1. Ti3Ni2Ag3 in P-62m: MACE-MPA-0 (machine-learned potential) volume per atom 15.6 Å3/atom
2. Sn6SiC in P3m1, +1.5% biaxial strain in the (0001) plane: DFT-LDA volume per atom 27.1 Å3/atom
3. Y6Pd2LiHg3 in I4mm: MACE-MPA-0 (machine-learned potential) volume per atom 24.3 Å3/atom
4. CSi3 in P-3m1: PET-OMAD-S (machine-learned potential) volume per atom 14.5 Å3/atom
5. ferroelectric LiNbO3 in R3c: PET-OMat-S (machine-learned potential) volume per atom 11.1 Å3/atom; vs expt.: volume = 10.62 Å³/atom (diffraction)
6. ordered Hf0.5Zr0.5Ni2B2 in Cmmm: r2SCAN meta-GGA volume per atom 10.2 Å3/atom
7. Sn2SiGe3 in Cm: PET-OMAD-S (machine-learned potential) volume per atom 25.9 Å3/atom
8. Ge2SiC in P-4m2, at a pressure of 3 GPa: r2SCAN meta-GGA volume per atom 16.0 Å3/atom
9. GaPO4 in F-43m: HSE06 hybrid DFT volume per atom 18.6 Å3/atom; vs expt.: GaPO4 (P3121): volume = 12.74 Å³/atom (293 K, diffraction)
10. ScNbV4 in F-43m: GGA-PBEsol volume per atom 15.2 Å3/atom
11. zinc-blende magnesium telluride: PET-OMat-S (machine-learned potential) volume per atom 34.5 Å3/atom; vs expt.: MgTe (P63mc): volume = 33.00 Å³/atom (diffraction)
12. stannous chloride (SnCl2) in C2/m: DFT-LDA volume per atom 25.0 Å3/atom; vs expt.: SnCl2 (Pnma): volume = 26.49 Å³/atom (diffraction)
13. Zn2SiO4 in I-42m, at 3 GPa: TM volume per atom 12.0 Å3/atom; vs expt.: Zn2SiO4 (R-3) at ambient pressure: volume = 12.52 Å³/atom (diffraction)
14. ScPt2Zn3 in P6/mmm: r2SCAN meta-GGA volume per atom 16.1 Å3/atom
15. Ba2AgCu in R3m, (11-20) biaxial strain, ε = -1%: DFT-LDA volume per atom 33.2 Å3/atom
16. Zr3SeS5 in R3: HSE06+D3(BJ) volume per atom 21.8 Å3/atom
17. Ag4SnSb in P4/mmm: HSE06 hybrid DFT volume per atom 20.5 Å3/atom
18. magnesium metastannate (MgSnO3) in R32: r2SCAN meta-GGA volume per atom 11.2 Å3/atom
19. Mo4CoSi in I422: GAM volume per atom 14.1 Å3/atom
20. HfTiNS in P63mc: GGA-PBEsol volume per atom 13.0 Å3/atom
21. tetraarsenic triselenide (As4Se3) in R-3m, at a pressure of 4.5 GPa: vdW-DF3-opt1 volume per atom 20.8 Å3/atom
22. Au2In2S3Se in C2: HSE06 hybrid DFT volume per atom 26.2 Å3/atom
23. orthorhombic tridymite (silica) in C2221, under uniaxial strain of +0.8% in the [100] direction: GGA-PBEsol volume per atom 15.5 Å3/atom; vs expt.: unstrained SiO2 (C2221): volume = 15.08 Å³/atom (diffraction)
24. Hf2Te2SeS7 in P1: HSE06+D3(BJ) volume per atom 22.7 Å3/atom